dimagnesium plumbide (Mg2Pb) (Fm-3m, no. 225) by GGA-PBEsol → bulk elastic modulus 39 GPa [measured: bulk modulus = 38.6 GPa]
CaCN2 (R-3m), -1% biaxial strain in the (0001) plane by r²SCAN → volume per atom 14 A^3/atom [measured: unstrained CaCN2 (R-3m): volume = 14.54 Å³/atom (diffraction)]
zinc silicon nitride (ZnSiN2) (R3m, no. 160) by GW (G0W0 from PBE) → computed Eg^dir 1.772 eV
14H-carborundum by PET-MAD-S 1.6 (machine-learned potential) → volume per atom 10 A^3/atom [measured: volume = 10.35 Å³/atom (diffraction)]
Cu3In2AlO6 (C2/m, no. 12), +4.5% biaxial (010) strain at constant perpendicular cell length by GGA-PBE → computed E_gap 0.2 eV
HfZrVNb2N5 (Imm2, no. 44) by r²SCAN → average DOS within approximately ±0.2 eV of the Fermi level 0.520 states/eV per atom, highest spin magnetic moment among all atomic sites 0.000 μ_B
Al4P3As (P-4m2, no. 115) by AM05 → computed Eg^dir 1.466 eV
Pb2SiGe3 (Cm, no. 8), +3.6% uniaxial deformation along [001] by PET-OMat-S (machine-learned potential) → elastic strain energy 5.337 meV atom⁻¹, uniaxial stress (tension positive) 1.640 GPa
Zn2PbGeO6 (R3, no. 146) by GGA-PBEsol → volume per atom 11 A^3/atom
SnGeSe2 (R3m, no. 160) by PET-OMAD-S (machine-learned potential) (remark: without LO-TO splitting) → highest optical phonon frequency at Γ 182 1/cm
ScInAlN3 (Imm2, no. 44) by GW (G0W0 from PBE) → computed Eg^dir 3.108 eV
lanthanum yttriate (LaYO3) (P3m1, no. 156), in the unit cell of LaScO3 by GGA-PBEsol → computed Eg^dir 4.373 eV
β-trisilicon tetranitride, (11-20) biaxial strain, ε = +0.75% by GFN1-xTB (tight binding) → average electron effective mass 1.30 m_0 [measured: Si3N4 (amorphous): electron mass = 0.5 m_e (film, approximate value)]
Ba2TiPbO6 (P4/mmm, no. 123), P = 8 GPa by GGA-PBEsol → unit cell dimension a 4.081 Å, c 8.111 Å, crystal density 7.692 g/cm^3, average distance from each atom to its closest neighbor 2.149 Å, shortest bond length from Pb to its first coordination sphere 2.040 Å, longest Pb–neighbour distance in the first coordination sphere 2.165 Å
NaAg2PS4 (I-42m, no. 121), uniaxially strained by -3.6% along [001], zero transverse strain by HSE06@PBE → computed Eg^dir 3.324 eV
NaRb3H4 (Pmmm) by LDA → Hill shear modulus 8.77 GPa, modulus of elasticity (Hill average) 22.11 GPa, Poisson's ratio from the Hill-averaged bulk and shear moduli 0.260, longitudinal sound velocity vl (polycrystalline) 3.170 km/s, transverse sound velocity vt of the polycrystalline aggregate 1.804 km/s